Calculated properties

crystal & symmetry & functional & remark & result & experimental value \\
\hline
In$_4$Al$_3$GaSb$_8$ & I-4m2, tetragonal & PET-MAD-S 1.6+D3(BJ) (machine-learned potential) & - & isotropic shear modulus μ (Hill approximation) 22.78 GPa; Young's modulus E in the Hill approximation 58.89 GPa; ω$_{max}$(Γ) of the simulation cell 309.3 cm-1; InAlSb$_2$–InGaSb$_2$ mixing energy (P-4m2 endmembers as reference) 0.810 meV atom⁻¹; Poisson's ratio (Voigt–Reuss–Hill average) 0.293; Vickers hardness H$_V$ from an empirical formula 3.440 GPa & - \\
Na2Cd3Se2S2 & Cmm2 & PET-OMAD-S (machine-learned potential) & - & isotropic shear modulus μ (Hill approximation) 12.87 GPa; Young's modulus E in the Hill approximation 34.63 GPa; ω$_{max}$(Γ) of the simulation cell 324.6 cm-1; Na$_2$Cd$_3$S$_4$–Na$_2$Cd$_3$Se$_4$ mixing energy (P-43m endmembers as reference) -0.285 meV atom⁻¹ & - \\
MgSnPbBr$_6$ & P312, trigonal & PET-MAD-S 1.6+D3(BJ) (machine-learned potential) & - & isotropic shear modulus μ (Hill approximation) 12.56 GPa; Young's modulus E in the Hill approximation 33.43 GPa; ω$_{max}$(Γ) of the simulation cell 200.9 cm-1; MgSn$_2$Br$_6$–MgPb$_2$Br$_6$ mixing energy (P-31m endmembers as reference) 0.402 meV atom⁻¹; Poisson's ratio (Voigt–Reuss–Hill average) 0.331; longitudinal sound speed in the polycrystalline material 3.198 km/s & - \\
MnSiSb$_2$ & P3m1, trigonal & MACE-MPA-0 (machine-learned potential) & doubtful: it relaxed to a cell whose proportions differ from the given one's by over 8% & isotropic shear modulus μ (Hill approximation) 6.41 GPa; Young's modulus E in the Hill approximation 18.13 GPa; C$_{11}$ 37.90 GPa; C$_{12}$ 30.27 GPa; C$_{13}$ 33.34 GPa; C$_{33}$ 67.01 GPa & - \\
MgInGaO$_4$ & Imma, orthorhombic & SevenNet-l3i5 (machine-learned potential) & - & isotropic shear modulus μ (Hill approximation) 61.54 GPa; Young's modulus E in the Hill approximation 161.4 GPa; ω$_{max}$(Γ) of the simulation cell 605.5 cm-1; MgGa$_2$O$_4$–MgIn$_2$O$_4$ mixing energy (Fd-3m endmembers as reference) 32.00 meV atom⁻¹; Poisson's ratio (Voigt–Reuss–Hill average) 0.312; longitudinal sound speed in the polycrystalline material 6.467 km/s & - \\
CrMn2GaN & Pmm2 & PET-OMat-S (machine-learned potential) & - & isotropic shear modulus μ (Hill approximation) 84.04 GPa; Young's modulus E in the Hill approximation 212.6 GPa; Poisson's ratio (Voigt–Reuss–Hill average) 0.265 & - \\
ordered GeS$_{1.5}$Se$_{0.5}$ & R-3m, rhombohedral & DFT-LDA & doubtful: differences from other cells or methods may come from unequal k-meshes, smearings or other settings & isotropic shear modulus μ (Hill approximation) 28.63 GPa; Young's modulus E in the Hill approximation 73.62 GPa; C$_{11}$ 96.21 GPa; C$_{12}$ 36.77 GPa; C$_{13}$ 33.15 GPa; C$_{33}$ 117.9 GPa & - \\
RuCo3Ni2 & Pmmm & PET-OMat-S (machine-learned potential) & - & isotropic shear modulus μ (Hill approximation) 94.53 GPa; Young's modulus E in the Hill approximation 243.2 GPa; Poisson's ratio (Voigt–Reuss–Hill average) 0.286; longitudinal sound speed in the polycrystalline material 5.734 km/s; polycrystalline transverse sound velocity 3.137 km/s; Debye temperature from elastic wave velocities 462.9 K & - \\
BaCaSn2O6 & Fm-3m & SevenNet-0 (machine-learned potential) & - & isotropic shear modulus μ (Hill approximation) 81.23 GPa; Young's modulus E in the Hill approximation 204.1 GPa; ω$_{max}$(Γ) of the simulation cell 775.5 cm-1; Poisson's ratio (Voigt–Reuss–Hill average) 0.256; longitudinal sound speed in the polycrystalline material 6.418 km/s; polycrystalline transverse sound velocity 3.674 km/s & - \\
ordered Hf$_{0.75}$Zr$_{0.25}$N & Pm-3m, cubic & SevenNet-l3i5 (machine-learned potential) & - & isotropic shear modulus μ (Hill approximation) 119.8 GPa; Young's modulus E in the Hill approximation 311.3 GPa; ω$_{max}$(Γ) of the simulation cell 523.3 cm-1; ZrN–HfN mixing energy (Fm-3m endmembers as reference) 0.187 meV atom⁻¹; Poisson's ratio (Voigt–Reuss–Hill average) 0.299; longitudinal sound speed in the polycrystalline material 5.902 km/s & - \\
AlInGaSb$_3$ & P1, triclinic & PET-OMAD-S (machine-learned potential) & - & isotropic shear modulus μ (Hill approximation) 22.42 GPa; Young's modulus E in the Hill approximation 57.75 GPa; ω$_{max}$(Γ) of the simulation cell 298.9 cm-1; In$_2$GaSb$_3$–Al$_2$GaSb$_3$ mixing energy (Cc endmembers as reference) 1.799 meV atom⁻¹; Poisson's ratio (Voigt–Reuss–Hill average) 0.288; Vickers hardness H$_V$ from an empirical formula 3.385 GPa & - \\
Sc3AlIn2N6 & C2/m & PET-OMat-S (machine-learned potential) & - & isotropic shear modulus μ (Hill approximation) 118.4 GPa; Young's modulus E in the Hill approximation 292.4 GPa; ω$_{max}$(Γ) of the simulation cell 633.5 cm-1; ScInN$_2$–ScAlN$_2$ mixing energy (C2/m endmembers as reference) 14.70 meV atom⁻¹; Poisson's ratio (Voigt–Reuss–Hill average) 0.235; longitudinal sound speed in the polycrystalline material 7.735 km/s & - \\
Ga$_2$Al$_4$SbPAs$_4$ & C222, orthorhombic & GFN1-xTB (tight binding) & - & isotropic shear modulus μ (Hill approximation) 27.48 GPa; Young's modulus E in the Hill approximation 72.29 GPa; ω$_{max}$(Γ) of the simulation cell 406.5 cm-1; Poisson's ratio (Voigt–Reuss–Hill average) 0.315; Vickers hardness H$_V$ from an empirical formula 4.150 GPa; longitudinal sound speed in the polycrystalline material 4.902 km/s & - \\
Ga$_2$Al$_2$SiO$_8$ & C2/m, monoclinic & GGA-PBEsol & - & isotropic shear modulus μ (Hill approximation) 90.68 GPa; Young's modulus E in the Hill approximation 233.6 GPa; Poisson's ratio (Voigt–Reuss–Hill average) 0.288; longitudinal sound speed in the polycrystalline material 8.325 km/s; polycrystalline transverse sound velocity 4.543 km/s & - \\
RePtS2Te2 & Imm2 & PET-MAD-S 1.6 (machine-learned potential) & - & isotropic shear modulus μ (Hill approximation) 14.60 GPa; Young's modulus E in the Hill approximation 39.46 GPa; Poisson's ratio (Voigt–Reuss–Hill average) 0.352; longitudinal sound speed in the polycrystalline material 2.802 km/s; polycrystalline transverse sound velocity 1.340 km/s; Debye temperature from elastic wave velocities 155.9 K & - \\
ordered WGe$_{0.5}$Si$_{1.5}$ & Amm2, orthorhombic & GGA-PBE & - & isotropic shear modulus μ (Hill approximation) 175.6 GPa; Young's modulus E in the Hill approximation 410.2 GPa & - \\
Te$_3$MoO$_{12}$ & P4/mmm, tetragonal & MACE-MPA-0 (machine-learned potential) & - & isotropic shear modulus μ (Hill approximation) 98.23 GPa; Young's modulus E in the Hill approximation 242.5 GPa; C$_{11}$ 433.0 GPa; C$_{12}$ 17.46 GPa; C$_{13}$ 10.27 GPa; C$_{33}$ 428.7 GPa & - \\
ordered Si$_{0.75}$Ge$_{0.25}$O$_2$ & C2, monoclinic & rigid-ion Morse (force field) & - & isotropic shear modulus μ (Hill approximation) 31.94 GPa; Young's modulus E in the Hill approximation 43.57 GPa & - \\
Y2InN3 & Pmmm & MACE-MPA-0 (machine-learned potential) & - & isotropic shear modulus μ (Hill approximation) 97.20 GPa; Young's modulus E in the Hill approximation 239.8 GPa; ω$_{max}$(Γ) of the simulation cell 525.1 cm-1; Poisson's ratio (Voigt–Reuss–Hill average) 0.234; longitudinal sound speed in the polycrystalline material 6.568 km/s; polycrystalline transverse sound velocity 3.873 km/s & - \\
Zn$_2$ScGa$_3$O$_8$ & R-3m, rhombohedral & MACE-MPA-0+D3(BJ) (machine-learned potential) & - & isotropic shear modulus μ (Hill approximation) 69.96 GPa; Young's modulus E in the Hill approximation 185.0 GPa; ω$_{max}$(Γ) of the simulation cell 649.9 cm-1; ZnGa$_2$O$_4$–ZnSc$_2$O$_4$ mixing energy (Fd-3m endmembers as reference) 28.46 meV atom⁻¹; Poisson's ratio (Voigt–Reuss–Hill average) 0.322; longitudinal sound speed in the polycrystalline material 6.940 km/s & - \\
Sn$_2$GeSe$_6$ & R-3, rhombohedral & PET-OMAD-S+D3(BJ) (machine-learned potential) & - & isotropic shear modulus μ (Hill approximation) 18.77 GPa; Young's modulus E in the Hill approximation 50.06 GPa; C$_{11}$ 112.0 GPa; C$_{12}$ 44.14 GPa; C$_{13}$ 39.97 GPa; C$_{33}$ 43.41 GPa & - \\
Bi$_2$Te$_3$ & R-3m, rhombohedral & PET-MAD-S 1.6+D3(BJ) (machine-learned potential) & - & isotropic shear modulus μ (Hill approximation) 15.73 GPa; Young's modulus E in the Hill approximation 39.80 GPa; C$_{11}$ 56.45 GPa; C$_{12}$ 16.78 GPa; C$_{13}$ 19.10 GPa; C$_{33}$ 36.06 GPa & shear modulus = 18 GPa (polycrystal, 300 K, resonant ultrasound), Young's modulus = 47 GPa (polycrystal, 300 K, resonant ultrasound), C11 = 68.47 GPa (single crystal, 300 K, sound velocity), C12 = 21.77 GPa (single crystal, 300 K), C13 = 27.04 GPa (single crystal, 300 K), C33 = 47.7 GPa (280 K, ultrasound) \\
β-PbF$_2$ & - & GGA-PBE & - & isotropic shear modulus μ (Hill approximation) 19.51 GPa; Young's modulus E in the Hill approximation 54.07 GPa; C$_{11}$ 111.2 GPa; C$_{12}$ 62.59 GPa; C$_{44}$ 16.85 GPa; Poisson's ratio (Voigt–Reuss–Hill average) 0.386 & shear modulus = 22.97 GPa (fluorite, single crystal, 300 K, Hill average of single-crystal constants, ultrasonic pulse), Young's modulus = 60.6 GPa (β), C11 = 88.8 GPa (cubic, single crystal, 300 K), C12 = 47.2 GPa (fluorite, single crystal), C44 = 24.54 GPa (cubic, single crystal, 300 K), Poisson's ratio = 0.33 (β) \\
La$_3$Y$_3$TaNbO$_{14}$ & P1, triclinic & SevenNet-0 (machine-learned potential) & - & isotropic shear modulus μ (Hill approximation) 64.81 GPa; Young's modulus E in the Hill approximation 161.5 GPa; ω$_{max}$(Γ) of the simulation cell 810.1 cm-1; La$_3$Y$_3$Ta$_2$O$_{14}$–La$_3$Y$_3$Nb$_2$O$_{14}$ mixing energy (Pm endmembers as reference) -0.078 meV atom⁻¹; Poisson's ratio (Voigt–Reuss–Hill average) 0.246; longitudinal sound speed in the polycrystalline material 5.578 km/s & - \\
ordered ZnS$_{0.75}$Te$_{0.25}$ & Amm2, orthorhombic & GGA-PBEsol & - & isotropic shear modulus μ (Hill approximation) 30.45 GPa; Young's modulus E in the Hill approximation 79.56 GPa; Poisson's ratio (Voigt–Reuss–Hill average) 0.306; longitudinal sound speed in the polycrystalline material 4.803 km/s; polycrystalline transverse sound velocity 2.538 km/s; Debye temperature from elastic wave velocities 304.7 K & - \\
Cd$_2$Sn$_3$O$_8$ & C2/m, monoclinic & MACE-MPA-0 (machine-learned potential) & - & isotropic shear modulus μ (Hill approximation) 35.21 GPa; Young's modulus E in the Hill approximation 95.00 GPa; Poisson's ratio (Voigt–Reuss–Hill average) 0.349; longitudinal sound speed in the polycrystalline material 4.879 km/s; polycrystalline transverse sound velocity 2.349 km/s; Debye temperature from elastic wave velocities 324.7 K & - \\
W3S4Se2 & Cm & MACE-MPA-0+D3(BJ) (machine-learned potential) & - & isotropic shear modulus μ (Hill approximation) 41.57 GPa; Young's modulus E in the Hill approximation 101.5 GPa; Poisson's ratio (Voigt–Reuss–Hill average) 0.221 & - \\
ordered Hf$_{0.6}$Zr$_{0.4}$C & R-3m, rhombohedral & PET-OMAD-S (machine-learned potential) & - & isotropic shear modulus μ (Hill approximation) 153.9 GPa; Young's modulus E in the Hill approximation 376.1 GPa; C$_{11}$ 421.4 GPa; C$_{12}$ 113.5 GPa; C$_{13}$ 140.0 GPa; C$_{33}$ 395.9 GPa & - \\
W2Mo2S2Te5Se & Pm & PET-OMAD-S+D3(BJ) (machine-learned potential) & - & isotropic shear modulus μ (Hill approximation) 42.25 GPa; Young's modulus E in the Hill approximation 104.9 GPa; ω$_{max}$(Γ) of the simulation cell 397.5 cm-1; WMoSSe$_3$–WMoSTe$_3$ mixing energy (Pmn21 endmembers as reference) -6.440 meV atom⁻¹; Poisson's ratio (Voigt–Reuss–Hill average) 0.241 & - \\
Bi$_4$O$_4$TeSe & Cmmm, orthorhombic & GGA-PBEsol & - & isotropic shear modulus μ (Hill approximation) 36.57 GPa; Young's modulus E in the Hill approximation 95.67 GPa; ω$_{max}$(Γ) of the simulation cell 451.0 cm-1; Bi$_2$O$_2$Se–Bi$_2$O$_2$Te mixing energy (I4/mmm endmembers as reference) 8.327 meV atom⁻¹ & - \\
Li4ZrPbO6 & C2 & MACE-MPA-0 (machine-learned potential) & - & isotropic shear modulus μ (Hill approximation) 42.97 GPa; Young's modulus E in the Hill approximation 110.4 GPa; ω$_{max}$(Γ) of the simulation cell 662.6 cm-1; Li$_2$ZrO$_3$–Li$_2$PbO$_3$ mixing energy (C2/c endmembers as reference) 21.55 meV atom⁻¹; Poisson's ratio (Voigt–Reuss–Hill average) 0.285; longitudinal sound speed in the polycrystalline material 5.163 km/s & - \\
Ag$_5$Cl$_3$IBr & Imm2, orthorhombic & PET-OMAD-S (machine-learned potential) & - & isotropic shear modulus μ (Hill approximation) 8.77 GPa; Young's modulus E in the Hill approximation 24.86 GPa; ω$_{max}$(Γ) of the simulation cell 174.2 cm-1; Poisson's ratio (Voigt–Reuss–Hill average) 0.417; longitudinal sound speed in the polycrystalline material 3.095 km/s; polycrystalline transverse sound velocity 1.170 km/s & - \\